DFT results

Within r²SCAN, ordered La2In0.5Al0.5 (C2/m) is found to have a stiffness matrix element C46 of -1.2 GPa.
Within r²SCAN, the hafnium cobalt boride HfCo3B2 (P6/mmm) is found to have an average net Bader charge per Hf atom of 1.81 e, an average net Bader charge per Co atom of -0.30 e and an average net Bader charge per B atom of -0.45 e.
Within HSE, C8H6EuNO8 (P-1) is found to have a calculated E_g of 2.81 eV.
Within r²SCAN, SrMg2Hf2O7 (I4/mmm) is found to have a mean Bader atomic volume of strontium of 17.6 Å3, a mean Bader atomic volume of magnesium of 4.7 Å3, a mean Bader atomic volume of hafnium of 9.6 Å3 and a mean Bader atomic volume of oxygen of 14.7 Å3.
Within r²SCAN, Mo2AlC MAX phase (P63/mmc) is found to have a molybdenum electric field gradient (V_zz) of 1.63 ×10²¹ V/m², an EFG asymmetry parameter η at the Mo site of 0.00, a modulus of the molybdenum nuclear quadrupole coupling e²Qq/h of 0.867 MHz, a position of the highest-frequency peak in the molybdenum NQR spectrum of 0.260 MHz, an aluminum electric field gradient (V_zz) of -3.99 ×10²¹ V/m² and an EFG asymmetry parameter η at the Al site of 0.00.
Within r²SCAN, HfPt5Ge (P4/mmm) is found to have a Hf-5d N(E_F) per eV per Hf atom of 0.057, a Pt-5d N(E_F) per eV per Pt atom of 0.078, a Ge-4s N(E_F) per eV per Ge atom of 0.029 and a Ge-4p N(E_F) per eV per Ge atom of 0.15.
the Y-Sc-Mg compound YScMg (Cmcm) was studied in r²SCAN, where its L* (CIELAB colour) equals 81, its color coordinate a* equals -2, its b* (CIELAB color) equals 2 and its C* equals 3.
the calcium vanadium oxide CaV2O6 (C2/m) was studied in r²SCAN, where its shear modulus μ equals 29.3 GPa, its Young's modulus of elasticity equals 68.3 GPa, its Poisson's coefficient ν equals 0.16, its mass per unit volume equals 3.10 g/cm^3, its bulk modulus −V(∂P/∂V) equals 19.5 GPa and its elastic anisotropy index Aᵁ equals 6.2. Measurements on it find a bulk modulus of 49.1 GPa (powder, high-pressure synchrotron X-ray diffraction).